First-principles data

| formula | space group | system | theory | cell volume per atom [Å^3/atom] | experimental value |
|---|---|---|---|---|---|
| Ge3S2Te4 | P3m1 | - | LDA | 23.7 | - |
| Ga₆Au₃Pd | P3m1, no. 156 | - | r²SCAN | 18.3 | - |
| Zn₄NiPt₅ | P4/mmm, no. 123 | - | BEEF-vdW | 14.7 | - |
| beta-TeO2 | Pbca | -1.5% biaxial strain in the (001) plane | rev-vdW-DF2 | 15.0 | unstrained TeO2 (Pbca): volume = 15.36 Å³/atom (diffraction) |